DFT results

Compound, Symmetry, Case, Theory, Remark, Result, experimental value
BiSbTe3, P3m1, at 1 GPa, rev-vdW-DF2, -, volume per atom 33 Å^3/atom, -
cubic gallium(III) nitride, -, -0.75% biaxial strain in the (001) plane, PBE, without LO-TO splitting, highest-frequency Γ mode without LO–TO splitting 525 cm^-1, unstrained GaN (F-43m): highest zone-centre phonon 552 cm⁻¹
Ru11Ir, Pmm2, -, SevenNet-l3i5 (machine-learned potential), -, lowest optical phonon frequency at Γ (imaginary shown as negative) 60.25 cm^-1, -
barium monoxide, P4/nmm, on the lattice of PbO, r2SCAN+D3(BJ), -, electron effective mass m* 0.52 m_e, "unstrained BaO (phase not stated): electron mass 0.59 m_e (600 K, Hall mobility)"
ZnCdAl4Se8, C2, -, PBEsol+D3(BJ), doubtful: it includes the strain energy of another functional's geometry, formation energy -0.7 eV per atom, -
LaYAl2O6, R32, -, LDA, -, hole effective mass (harmonic mean over directions) 0.982 m_e, -
Al4PN3, P-43m, -, HSE06, "doubtful: the step to a band edge, which was taken from another method's bands, may not hold here", calculated band gap 0.5 eV, -
Sr3CrN3, P63/m, -, PBE, -, cell parameter a 7.822 Å; c-axis lattice parameter 5.243 Å; ρ 4.267 g cm⁻³; average nearest-neighbor distance ⟨dNN⟩ 2.133 Å; shortest center-to-vertex distance in the Cr coordination polyhedron 1.726 Å; largest Cr–ligand distance in the first coordination shell 1.726 Å, "a = 7.724, c = 5.249 Å (single crystal, single-crystal X-ray diffraction)"
ScGa2Al2N5, R3m, -, PBE, -, formation energy -1.0 eV per atom, -
MgCd7O8, P3m1, -, SevenNet-0 (machine-learned potential), -, volume per atom 16 Å^3/atom, -
In2GaAlN4, Cm, +2.4% biaxial strain in the (001) plane, PBEsol, -, calculated band gap 0.6 eV, -
SnGeSi2O8, Cmmm, -0.8% biaxial strain in the (001) plane, PBE, -, volume per atom 9 Å^3/atom, -
HfSO4, -, 2D form, HSE06@PBE, "doubtful: the step to a band edge, which was taken from another method's bands, may not hold here", CBM depth below vacuum 4.5 eV, -
PZT 50/50, P4mm, -, PBEsol, -, calculated smallest direct gap 2.333 eV, -
Ag5InAsO6, P312, -, LDA, -, density of states within about 0.4 eV of the Fermi energy 0.131 states/eV per atom, -
Fe3Co3S8, R-3m, +3% biaxial strain in the (0001) plane, PBE, doubtful, cell parameter a 6.707 Å; c-axis lattice parameter 16.21 Å; ρ 4.738 g cm⁻³; average nearest-neighbor distance ⟨dNN⟩ 2.187 Å; shortest center-to-vertex distance in the S coordination polyhedron 2.128 Å; largest S–ligand distance in the first coordination shell 2.325 Å, -